At the hybrid DFT (HSE06) level, BiCa4Sb3O14 [C2/m] shows a calculated band gap E_g of 2.84 eV.
According to HSE03, the (11-20) surface of Sc4Pd2NiZn [R-3m] (11.5 Å film) has a calculated band gap E_g of 0.00 eV.
According to evGW@r2SCAN, MnLi2Br2Cl2 [Pmm2] has a calculated band gap E_g of 6.71 eV.
At the hybrid DFT (HSE06) level, Sc2Pt4AlSi [Amm2] shows a calculated band gap E_g of 0.00 eV.
At the r2SCAN+rVV10 level, a nanosheet of CoMnSe2 [P-4m2] (4 ML) shows a calculated band gap E_g of 0.00 eV.
According to hybrid DFT (HSE06), the (100) surface of Sr8Ca [I4/mmm] (12.4 Å film) has a calculated band gap E_g of 0.00 eV.
At the HSE12s level, Sn2Pb2TeS3 [P4/mmm] shows a calculated band gap E_g of 0.00 eV.
At the HISS level, the (10-11) surface of Co2ZnSn4 [R-3m] (3.6 Å film) shows a calculated band gap E_g of 0.00 eV.
According to hybrid DFT (HSE06), the (110) face of Al5Cu4Rh [P4/m] (t_film = 18.6 Å) has a calculated band gap E_g of 0.00 eV.
According to hybrid DFT (HSE06), Cd2K2F2Br3Cl [Pm] has a calculated band gap E_g of 4.55 eV.
According to HSE12s, SrNb2O6 [Pbam] has a calculated band gap E_g of 4.34 eV. Experiment gives SrNb2O6 (P21/c) a band gap of 4.18 eV (powder, UV-vis diffuse reflectance absorption edge).
At the rMS-RPBEl level, Cu2AuPdLu4 [Pm] shows a calculated band gap E_g of 0.00 eV.
According to HSE12s, Au2GdSi2 [I4/mmm] has a calculated band gap E_g of 0.00 eV.
According to DFT (r2SCAN), the (100) surface of CaScSb [I4/mmm] (4.5 Å film) has a calculated band gap E_g of 0.00 eV.
At the B1WC level, lanthanum(III) tungstate (La2W3O12) [C2/c] shows a calculated band gap E_g of 5.15 eV.
At the hybrid DFT (HSE06) level, the (100) face of barium zincate (BaZnO2) [Pna2_1] (t_film = 9.5 Å) shows a calculated band gap E_g of 2.71 eV.